DFT results

* Ba3O6Sc2 in I4/mmm, #139: MACE-MPA-0 (machine-learned potential) minimum optical phonon frequency ω_min at the Γ point (imaginary modes negative) 64.09 1/cm
* SnSb (tin antimonide) in P4/mmm, #123: DFT (PBE) minimum optical phonon frequency ω_min at the Γ point (imaginary modes negative) 21.32 1/cm
* ordered GaP0.25As0.5Sb0.25 in Pm, #6: PET-OMat-S (machine-learned potential) minimum optical phonon frequency ω_min at the Γ point (imaginary modes negative) 47.70 1/cm
* Nb2O6PbSr in I-42m, #121: MACE-MPA-0 (machine-learned potential) minimum optical phonon frequency ω_min at the Γ point (imaginary modes negative) -43.58 1/cm
* Si2GeSn in P-4m2, -3% uniaxial strain along [001]: GFN1-xTB (tight binding) minimum optical phonon frequency ω_min at the Γ point (imaginary modes negative) 34.76 1/cm
* Hf4N5Nb in I4/mmm, #139: PET-OMat-S (machine-learned potential) minimum optical phonon frequency ω_min at the Γ point (imaginary modes negative) 73.93 1/cm
* InSn in P63/mmc, +1% biaxial strain in the (11-20) plane, other dimensions held: MACE-MPA-0 (machine-learned potential) minimum optical phonon frequency ω_min at the Γ point (imaginary modes negative) 55.46 1/cm
* hexagonal cadmium sulphide: DFT (PBEsol) minimum optical phonon frequency ω_min at the Γ point (imaginary modes negative) 43.95 1/cm
* ordered TlCl0.5I0.5 in Amm2, #38, -4.5% [100] uniaxial strain: MACE-MPA-0 (machine-learned potential) minimum optical phonon frequency ω_min at the Γ point (imaginary modes negative) -33.42 1/cm
* Pb3Se7Zr2 in I4/mmm, #139: SevenNet-0 (machine-learned potential) minimum optical phonon frequency ω_min at the Γ point (imaginary modes negative) -67.57 1/cm
* SiGe in P3m1, +2% uniaxial strain along [0001], other dimensions held: Tersoff (force field) minimum optical phonon frequency ω_min at the Γ point (imaginary modes negative) 105.3 1/cm
* Cd2AsI in R3m: SevenNet-l3i5+D3(BJ) (machine-learned potential) minimum optical phonon frequency ω_min at the Γ point (imaginary modes negative) 25.13 1/cm
* HfO6PbSr2 in Fm-3m, #225: SevenNet-0 (machine-learned potential) minimum optical phonon frequency ω_min at the Γ point (imaginary modes negative) -175.5 1/cm
* Hf2NbZr in Pmm2, #25: DFT (PBE) minimum optical phonon frequency ω_min at the Γ point (imaginary modes negative) 35.41 1/cm
* CN2VW2 in Cm, #8: PET-MAD-S 1.6 (machine-learned potential) minimum optical phonon frequency ω_min at the Γ point (imaginary modes negative) 164.0 1/cm
* ordered CdSe0.5Te0.5 in P3m1, #156, (0001) biaxial strain, ε = -1.5%: DFT (PBE) minimum optical phonon frequency ω_min at the Γ point (imaginary modes negative) 30.07 1/cm
* NbWCN in Pmm2: PET-OMat-S (machine-learned potential) minimum optical phonon frequency ω_min at the Γ point (imaginary modes negative) 198.0 1/cm
* 2H-SiC in P63mc, +1% biaxial strain in the (0001) plane: DFT (PBE) minimum optical phonon frequency ω_min at the Γ point (imaginary modes negative) 257.4 1/cm, mean clamped-ion dielectric constant 7.121 [experimental value: unstrained SiC (P63mc): electronic permittivity 6.51 (in the basal plane, long-wavelength limit of Cauchy fit to measured indices)]
* NbP (niobium phosphide) in P-6m2, #187, +1.5% (0001) biaxial strain, out-of-plane dimension fixed: DFT (PBEsol) minimum optical phonon frequency ω_min at the Γ point (imaginary modes negative) 325.3 1/cm
* ZnIn2Se4 (zinc indium selenide) in I-4, #82, (001) biaxial strain, ε = -1%: DFT (PBEsol) minimum optical phonon frequency ω_min at the Γ point (imaginary modes negative) 64.28 1/cm
* ordered Sn0.25Ge0.125Si0.625 in Pm, #6: DFT (LDA) minimum optical phonon frequency ω_min at the Γ point (imaginary modes negative) 30.30 1/cm
* C2Hf2N3Ti3 in Cm, #8: SevenNet-0 (machine-learned potential) minimum optical phonon frequency ω_min at the Γ point (imaginary modes negative) 96.12 1/cm
* AlN6Sc2Y3 in P2/m, #10: SevenNet-l3i5 (machine-learned potential) minimum optical phonon frequency ω_min at the Γ point (imaginary modes negative) 48.03 1/cm
* CaLa2S4 (calcium lanthanum sulfide) in I-42d, #122, (001) biaxial strain, ε = +1%: DFT (PBEsol) minimum optical phonon frequency ω_min at the Γ point (imaginary modes negative) 86.05 1/cm, mean clamped-ion dielectric constant 7.789, mean long-wavelength refractive index 2.791, optical anisotropy Δn (ne − no) 0.030 [experimental value: unstrained CaLa2S4 (I-43d): refractive index 2.6 (single crystal, long-wavelength electronic limit n_inf, extrapolated)]